Calculated properties

compound	symmetry	system	experiment	method	remark	result
TaCoSi	Pnma	-	-	r²SCAN	-	density ρ 11.38 g cm⁻³; decomposition energy (negative if stable) -119 meV per atom; cohesive energy (E_coh) 6.46 eV/atom; DOS at EF 0.22 per eV per atom
ordered BeSn0.5Ge0.5P2	I-4	-	-	r²SCAN	-	formation energy -0.31 eV/atom
GeLi2O3	C2/c	-	-	r²SCAN	-	net spin moment 0.00 Bohr magnetons per atom
Cd2HgS3	Cmc2_1	-	-	HSE	-	computed lowest direct bandgap 1.58 eV
Sc2Zn3	I4/mmm	-	-	r²SCAN	-	square root of the Fermi-surface average of v_F² 5.14 10⁵ m/s; ħω_p,a 4.31 eV; b-axis plasma frequency 4.31 eV; plasma frequency along the c axis 2.79 eV
N2Sn3Sr9	P-3m1	-	-	Boltzmann equation in r²SCAN	without scattering by electrons or spins; metallic, and in good metals electrons carry most of the heat; the lattice part leaves out scattering by electrons, so may be too high	highest-to-lowest directional ratio of lattice thermal conductivity κl at 300 K obtained by solving the BTE with r2SCAN force constants 1.20; κ_lat along the lowest-conductivity axis (T = 300 K, BTE, r²SCAN) 1.02 W/mK; κl,avg at T = 300 K (r²SCAN) 1.16 W/mK
Ni5Y	P6/mmm	-	volume = 13.58 Å³/atom (diffraction)	r²SCAN	-	V/N 13.2 Å³ per atom
ordered Hg0.2Cd0.8	I4/mmm	-	-	r²SCAN, from the optical spectrum	-	Drude plasma energy ħω_p 8.09 eV
perovskite-type BRh3Sc	-	-	-	r²SCAN	-	density ρ 8.84 g cm⁻³; decomposition energy (negative if stable) -30 meV per atom; cohesive energy (E_coh) 6.11 eV/atom; DOS at EF 0.68 per eV per atom
ordered Mg0.2Zn0.8Te	I-4	-	-	DD-r²SCANH with spin-orbit coupling	-	DD-r2SCANH minimum direct gap minus fundamental gap 0.00 eV
Rb2S7Sb4	P2_1/c	(100) surface plane	-	r²SCAN+rVV10	-	surface energy 0.28 J/m^2
SiW	P4/nmm	-	-	the Boltzmann equation for a metal (r²SCAN, scaled by Ziman's formula, with PBEsol's spin-orbit correction)	-	electrical resistivity due to phonon scattering at 77 K in the Ziman approximation, using r2SCAN with any correction for spin-orbit interaction 1.92 μΩ cm
Ca3MoO6	R-3	-	-	DD-r²SCANH with spin-orbit coupling	-	DD-r2SCANH minimum direct gap minus fundamental gap 0.00 eV
HfS4Sr2	Pbam	-	-	r²SCAN	-	net spin moment 0.00 Bohr magnetons per atom
Cu2ZnSiSe2S2	C2	bands: hse06, direction: fastest, kelvin: 300, field: 100, length: 50	-	ensemble Monte Carlo (on r²SCAN's valleys corrected by HSE06)	-	peak electron drift velocity 1.55 10⁷ cm/s; field strength at which the electron drift velocity rises to 90% of its maximum 27 kV/cm; threshold field Eth for peak electron velocity 38 kV/cm; drop in electron drift velocity from its peak to its value at twice the peak field 26 %; electron drift velocity vd at E = 100 kV/cm 0.99 10⁷ cm/s; average electron energy at 100 kV/cm 0.487 eV
Mo6NdTe8	R-3	-	-	r²SCAN+rVV10	-	maximum plasma frequency over all directions 1.48 eV; difference between the maximum and minimum plasma frequencies 0.32 eV
BaCo2N2	I4/mcm	-	-	r²SCAN	-	incompressibility 89 GPa
GeIn4La3	I4/mcm	-	-	r²SCAN	-	resistivity ρ at 300 K 161.0 μΩ cm
Cu2ZnIn2S5	C2221	temperature: 300	-	Boltzmann equation in the hybrid HSE06	-	κl,avg (HSE06, T = 300 K) 7.65 W/mK; LTC in the most thermally resistive direction at 300 K from the phonon Boltzmann equation at the HSE06 level 7.16 W/mK; κph anisotropy ratio (max/min, 300 K, HSE06-BTE) 1.13; mean relative phonon linewidth at 300 K (BTE, HSE06) 2.16 %
Ca10O3Sb4	I4/mmm	-	-	r²SCAN+rVV10	-	shear modulus of elasticity 35 GPa; Young's modulus (Y) 86 GPa
awaruite (FeNi3)	-	-	-	r²SCAN+DMFT at 600 K with a fixed double counting	-	light transmittance τv (metal film, thickness 10 nm, DMFT) 25 %; Eg from paramagnetic DMFT optics 0.0 eV; conductivity spectral weight from 0 to 0.5 eV in DMFT, normalised to its band-theory value 53 %; optical absorption coefficient α at λ = 5000 nm (DMFT) 32.0 per μm; reflectance at a wavelength of 5000 nm from dynamical mean-field theory 85 %; solar-weighted absorptance of a smooth, flat surface from dynamical mean-field theory 29 %
Ba3La4O9	R3	-	-	HSE	-	computed band gap 4.40 eV
Ba3Lu4O9	R32	(01-15) surface plane	-	r²SCAN	-	surface energy 1.11 J/m^2
O6Sb3Sr	R-3	-	-	r²SCAN	-	net spin moment 0.00 Bohr magnetons per atom